First-principles data

Compound & Symmetry & Theory & Remark & Result & observed \\
\hline
bismuth magnesium telluride Bi2MgTe4 & R-3m, No. 166 & HSE06 & - & computed minimum vertical gap between the valence and conduction bands 1.36 eV; computed Eg^SOC 0.37 eV & - \\
stannite-type CuZn2InS4 & - & HSE06 & - & computed minimum vertical gap between the valence and conduction bands 2.09 eV; computed Eg^SOC 2.08 eV & - \\
NiHfF6 & R-3 & HSE06 & - & computed minimum vertical gap between the valence and conduction bands 6.63 eV & - \\
CdZnGe2P4 & I-4, No. 82 & HSE06 & - & computed minimum vertical gap between the valence and conduction bands 1.89 eV; density 4.36 g/cm^3; decomposition energy (negative if stable) 10 meV/atom & - \\
zinc beryllium oxide Zn3BeO4 & I-42m, No. 121 & HSE06 & - & computed minimum vertical gap between the valence and conduction bands 3.39 eV & - \\
ZrSi2O6 & C2/c, No. 15 & HSE06 & - & computed minimum vertical gap between the valence and conduction bands 6.88 eV & - \\
chalcopyrite zinc tin antimonide & - & HSE06 & - & computed minimum vertical gap between the valence and conduction bands 0.58 eV & band gap = 0.4 eV \\
Bi2Si2O7 & C2/m, No. 12 & HSE06 & - & computed minimum vertical gap between the valence and conduction bands 3.56 eV; density 6.35 g/cm^3; decomposition energy (negative if stable) 60 meV/atom & - \\
magnesium gold fluoride MgAuF5 & P-1, No. 2 & HSE06 & - & computed minimum vertical gap between the valence and conduction bands 4.52 eV; computed Eg^SOC 4.46 eV & - \\
K3NdSb2O6 & P-3m1 & HSE06 & 4f levels left out & computed minimum vertical gap between the valence and conduction bands 4.35 eV & - \\
HfGe2O6 & P42/mnm & HSE06 & - & computed minimum vertical gap between the valence and conduction bands 4.46 eV; computed Eg^SOC 4.46 eV; density 7.47 g/cm^3; decomposition energy (negative if stable) 102 meV/atom & - \\
MgAl2O4 (magnesium aluminate) & P2_1/m, No. 11 & HSE06 & - & computed minimum vertical gap between the valence and conduction bands 6.63 eV & - \\
InGeO3 & P-31m, No. 162 & HSE06 & - & computed minimum vertical gap between the valence and conduction bands 3.11 eV; computed Eg^SOC 2.80 eV & - \\
In2Si2O7 (indium disilicate) & P2_1/c, No. 14 & HSE06 & - & computed minimum vertical gap between the valence and conduction bands 4.75 eV; computed Eg^SOC 4.66 eV & - \\
layered perovskite NaLaTiO4 & - & r²SCAN+U & - & computed minimum vertical gap between the valence and conduction bands 3.35 eV & - \\
CdSe & P6222 & HSE06+D3 & - & computed minimum vertical gap between the valence and conduction bands 1.34 eV; density 6.49 g/cm^3; decomposition energy (negative if stable) 61 meV/atom & CdSe (P63mc): density = 5.74 g/cm³ (300 K); CdSe (wurtzite, P63mc): band gap = 1.73 eV (at Γ) \\
zinc-blende indium arsenide & - & HSEsol & - & computed minimum vertical gap between the valence and conduction bands 0.42 eV; computed Eg^SOC 0.29 eV; density 5.70 g/cm^3; decomposition energy (negative if stable) -267 meV/atom & band gap = 0.35 eV (bulk), density = 5.667 g/cm³ (cubic, 300 K) \\
Al6C3N2 & R-3m, No. 166 & HSE06 & - & computed minimum vertical gap between the valence and conduction bands 1.27 eV & - \\
LaCO & C2/m, No. 12 & HSE06 & - & computed minimum vertical gap between the valence and conduction bands 4.33 eV & - \\
palladium zirconium fluoride PdZrF6 & R-3, No. 148 & HSE06 & - & computed minimum vertical gap between the valence and conduction bands 4.40 eV & - \\
AlSiSe3 & P-31m, No. 162 & HSE06 & - & computed minimum vertical gap between the valence and conduction bands 3.00 eV & - \\
nickel aluminum oxide Ni3AlO6 & P2_1/m, No. 11 & r2SCAN & - & computed minimum vertical gap between the valence and conduction bands 0.53 eV & - \\
Na2HgSiTe4 & I-42m & HSE06 & - & computed minimum vertical gap between the valence and conduction bands 0.99 eV & - \\
BaTi2O5 (barium dititanate) & C2, No. 5 & HSE06 & - & computed minimum vertical gap between the valence and conduction bands 4.18 eV & - \\